Simulation summary

With r2SCAN meta-GGA, we obtain for PdPtAuZn (F-43m, No. 216) a volume per atom of 15.4 Å3/atom. With r2SCAN meta-GGA, we obtain for SrRhAl$_3$ (P4/nmm, No. 129) a volume per atom of 20.7 Å3/atom. Calculations on Co$_{10}$SnB$_3$ (Fm-3m, No. 225) with r2SCAN meta-GGA yield a volume per atom of 10.2 Å3/atom. With r²SCAN+rVV10, we obtain for C$_{15}$H$_{13}$FN$_2$O$_3$ (P-1, No. 2) a volume per atom of 9.0 Å3/atom. Calculations on Y$_3$Mg$_3$IrPd$_2$ (P-62m, No. 189) with r2SCAN meta-GGA yield a volume per atom of 21.4 Å3/atom. With r2SCAN meta-GGA, we obtain for Ca$_2$MgPt$_3$Zn$_4$ (P-4m2, No. 115) a volume per atom of 18.8 Å3/atom. Calculations on Ni$_3$Zn (C2/m, No. 12) with r2SCAN meta-GGA yield a volume per atom of 11.0 Å3/atom. With r²SCAN+rVV10, we obtain for alpha-thorium(IV) chloride a volume per atom of 26.4 Å3/atom. In experiments on ThCl4 (I41/amd), the volume is 26.98 Å³/atom (diffraction). With r2SCAN meta-GGA, we obtain for Mg$_5$In$_2$Si$_2$ (Cmce, No. 64) a volume per atom of 21.2 Å3/atom. Calculations on CaLaRhPd (Amm2, No. 38) with r2SCAN meta-GGA yield a volume per atom of 23.4 Å3/atom. Calculations on LaPdAl2 (Cmcm) with r2SCAN meta-GGA yield a volume per atom of 21.9 Å3/atom. With r2SCAN meta-GGA, we obtain for YIr$_2$Si$_4$ (Pnma, No. 62) a volume per atom of 15.7 Å3/atom. With r2SCAN meta-GGA, we obtain for MgNiSi$_2$ (P2$_1$/m, No. 11) a volume per atom of 14.7 Å3/atom. Calculations on crawfordite (Na$_3$Sr(CO$_3$)(PO$_4$)) with r2SCAN meta-GGA yield a volume per atom of 12.7 Å3/atom. As measured, Na3Sr(CO3)(PO4) (P21) has a volume of 12.51 Å³/atom (diffraction). With r²SCAN+rVV10, we obtain for La$_6$SiBi$_2$Te$_3$ (C2/m, No. 12) a volume per atom of 34.2 Å3/atom. With r2SCAN meta-GGA, we obtain for MnFe$_2$Ni (I4/mmm, No. 139) a volume per atom of 11.7 Å3/atom. Calculations on V$_3$GaN (Cmcm, No. 63) with r2SCAN meta-GGA yield a volume per atom of 11.8 Å3/atom. With r2SCAN meta-GGA, we obtain for RbNa(SH)2 (I4/m) a volume per atom of 21.1 Å3/atom. With r2SCAN meta-GGA, we obtain for Ba$_3$Sn$_5$ (Cmcm, No. 63) a volume per atom of 35.6 Å3/atom. Measurements on it find a volume of 34.51 Å³/atom (diffraction). With r2SCAN meta-GGA, we obtain for Ca$_2$LaCu$_2$GaO$_7$ (P1, No. 1) a volume per atom of 12.7 Å3/atom. Calculations on Mg$_2$InSi (P2$_1$/m, No. 11) with r2SCAN meta-GGA yield a volume per atom of 21.0 Å3/atom. With r²SCAN+rVV10, we obtain for C12H16ClN5O2S (P-1) a volume per atom of 9.8 Å3/atom. With r2SCAN meta-GGA, we obtain for Sc$_3$Zn$_2$Al (P4/mmm, No. 123) a volume per atom of 18.7 Å3/atom. With r2SCAN meta-GGA, we obtain for Ga$_3$Al$_4$ (Immm, No. 71) a volume per atom of 16.4 Å3/atom.